{"formula": "Mn2CoSn", "sg": "F-43m", "xc": "LDA", "density of states within about 0.4 eV of the Fermi level [states/eV per atom]": 1.252, "spin polarisation near the Fermi level [%]": -28.44, "largest spin moment on one atom [μB]": 3.001}
{"formula": "EuCu3Mn4O12", "sg": "Im-3", "case": "chromium replacing manganese (Cr_{Mn}), 1 in 8", "xc": "PBEsol", "remark": "not the ground state", "density of states within about 0.4 eV of the Fermi level [states/eV per atom]": 0.559, "spin polarisation near the Fermi level [%]": 65.20, "net spin moment of the cell [μB]": 30.46, "largest spin moment on one atom [μB]": 6.248}
{"formula": "4Hb-tantalum(IV) sulfide", "case": "zinc replacing tantalum (Zn_{Ta}) (site 2 of 2), 1 in 12", "xc": "BEEF-vdW", "density of states within about 0.4 eV of the Fermi level [states/eV per atom]": 0.478}
{"formula": "γ-titanium aluminide", "sg": "P4/mmm", "case": "iron replacing aluminum (Fe_{Al}), 25% Fe", "xc": "r2SCAN+rVV10", "remark": "doubtful: the cells may be in different spin or electronic states, so their differences needn't come from the stated change", "density of states within about 0.4 eV of the Fermi level [states/eV per atom]": 0.703}
{"formula": "Mg4La2NiAu", "sg": "Amm2", "case": "neutral lanthanum self-interstitial (La_{i}), 32-atom cell", "xc": "r2SCAN", "density of states within about 0.4 eV of the Fermi level [states/eV per atom]": 0.618}
{"formula": "MnP-type platinum silicide", "xc": "HSE06", "density of states within about 0.4 eV of the Fermi level [states/eV per atom]": 0.192}
{"formula": "RhPdZnAl", "sg": "P4mm", "case": "Ag substituting for Rh, 1 in 8", "xc": "HSEsol", "density of states within about 0.4 eV of the Fermi level [states/eV per atom]": 0.262}
{"formula": "CaY2Ag6", "sg": "P6/mmm", "case": "neutral H interstitial, 27-atom cell", "xc": "r2SCAN", "density of states within about 0.4 eV of the Fermi level [states/eV per atom]": 0.529}
{"formula": "HfTiCu2Ge4", "sg": "P4mm", "case": "neutral Ti vacancy, 32-atom cell", "xc": "PBEsol", "density of states within about 0.4 eV of the Fermi level [states/eV per atom]": 0.413}
{"formula": "ScPtIn2", "sg": "C2/m", "case": "neutral interstitial oxygen atom (O_{i}), 32-atom cell", "xc": "WC", "density of states within about 0.4 eV of the Fermi level [states/eV per atom]": 0.459}
{"formula": "MoNi2Si3", "sg": "R3m", "xc": "r2SCAN", "density of states within about 0.4 eV of the Fermi level [states/eV per atom]": 0.453}
{"formula": "Ti4MnCu", "sg": "P4/mmm", "case": "Hf substituting for Ti (13-fold site), 1 in 16", "xc": "optPBE-vdW", "density of states within about 0.4 eV of the Fermi level [states/eV per atom]": 1.323}
{"formula": "Ge13C", "sg": "I-4m2", "case": "neutral germanium vacancy defect (v_{Ge}) (site 5 of 7), 28-atom cell", "xc": "r2SCAN", "density of states within about 0.4 eV of the Fermi level [states/eV per atom]": 0.186}
{"formula": "Al8SiCN4S2", "sg": "Amm2", "xc": "TASK", "density of states within about 0.4 eV of the Fermi level [states/eV per atom]": 0.072}
{"formula": "Ni3Ag7Cu2Sn4", "sg": "Pm", "case": "cobalt replacing copper (Co_{Cu}) (next to 4 Ag, 4 Ni and 4 Sn), 1 in 4", "xc": "PBEsol", "density of states within about 0.4 eV of the Fermi level [states/eV per atom]": 0.477, "spin polarisation near the Fermi level [%]": -7.63, "net spin moment of the cell [μB]": 0.676, "largest spin moment on one atom [μB]": 0.711}
{"formula": "Hf2NbAg", "sg": "P4/mmm", "xc": "HSEsol", "density of states within about 0.4 eV of the Fermi level [states/eV per atom]": 0.819}
{"formula": "TiSiGe", "sg": "Fdd2", "xc": "PBEsol", "density of states within about 0.4 eV of the Fermi level [states/eV per atom]": 0.360, "energy of mixing from TiSi2 and TiGe2 in the Fddd structure [meV/atom]": 22.66}
{"formula": "B19 TiAu", "sg": "Pmma", "xc": "PBEsol", "density of states within about 0.4 eV of the Fermi level [states/eV per atom]": 1.077, "spin polarisation near the Fermi level [%]": 7.87, "largest spin moment on one atom [μB]": 0.458, "experiment": "ordered moment 0.15 μB (orthorhombic Pmma, for Ti, neutron diffraction)"}
{"formula": "HfCoIn5", "sg": "P4/mmm", "case": "neutral cobalt on the indium site (Co_{In}) (12-fold site), 28-atom cell", "xc": "r2SCAN", "density of states within about 0.4 eV of the Fermi level [states/eV per atom]": 0.426, "spin polarisation near the Fermi level [%]": -2.82, "net spin moment of the cell [μB]": 1.035, "largest spin moment on one atom [μB]": 1.701}
{"formula": "Pt5S4Se3Te3", "sg": "P3m1", "case": "neutral tellurium self-interstitial (Te_{i}), 45-atom cell", "xc": "r2SCAN", "density of states within about 0.4 eV of the Fermi level [states/eV per atom]": 0.262}
{"formula": "Mo3Ru5", "sg": "P-6m2", "xc": "r2SCAN+rVV10", "density of states within about 0.4 eV of the Fermi level [states/eV per atom]": 0.902}
{"formula": "LaW2Si2C", "sg": "P4/mmm", "xc": "PBEsol", "density of states within about 0.4 eV of the Fermi level [states/eV per atom]": 0.449}
{"formula": "famatinite-type Cu3AsSe4", "case": "chromium replacing arsenic (Cr_{As}), 1 in 4", "xc": "r2SCAN", "density of states within about 0.4 eV of the Fermi level [states/eV per atom]": 0.422, "spin polarisation near the Fermi level [%]": 6.07, "net spin moment of the cell [μB]": 2.067, "largest spin moment on one atom [μB]": 2.726}
{"formula": "Ti2NbSi2", "sg": "P4/mbm", "case": "scandium replacing titanium (Sc_{Ti}), 1 in 12", "xc": "LDA", "density of states within about 0.4 eV of the Fermi level [states/eV per atom]": 0.566}
{"formula": "alpha-MoB2", "sg": "P6/mmm", "case": "Zr substituting for Mo, 1 in 18", "xc": "HSE06", "density of states within about 0.4 eV of the Fermi level [states/eV per atom]": 0.385}
{"formula": "NiAuSn6", "sg": "C2/m", "case": "As substituting for Sn (site 3 of 4), 1 in 24", "xc": "r2SCAN+rVV10+SOC", "density of states within about 0.4 eV of the Fermi level [states/eV per atom]": 0.446}
{"formula": "Ca3Cu3Zn8", "sg": "C2/m", "case": "nickel replacing zinc (Ni_{Zn}) (5-fold site), 1 in 16", "xc": "r2SCAN", "density of states within about 0.4 eV of the Fermi level [states/eV per atom]": 0.413}
{"formula": "RuPtNi2Al4", "sg": "P4/mmm", "case": "copper replacing nickel (Cu_{Ni}) (site 1 of 2), 1 in 8", "xc": "optB86b-vdW", "density of states within about 0.4 eV of the Fermi level [states/eV per atom]": 0.378}
{"formula": "VCo3", "sg": "Pm-3m", "case": "iron replacing cobalt (Fe_{Co}), 1 in 24", "xc": "PBEsol", "density of states within about 0.4 eV of the Fermi level [states/eV per atom]": 1.019, "spin polarisation near the Fermi level [%]": -1.98, "net spin moment of the cell [μB]": 0.661, "largest spin moment on one atom [μB]": 0.448}
{"formula": "Ta5WMo6", "sg": "Immm", "xc": "HSE06", "density of states within about 0.4 eV of the Fermi level [states/eV per atom]": 0.525}
{"formula": "ScNi4Au", "sg": "F-43m", "case": "neutral gold vacancy defect (v_{Au}), 24-atom cell", "xc": "optB86b-vdW", "density of states within about 0.4 eV of the Fermi level [states/eV per atom]": 1.083}
{"formula": "W4AlSe8", "sg": "F-43m", "xc": "LDA", "density of states within about 0.4 eV of the Fermi level [states/eV per atom]": 0.566}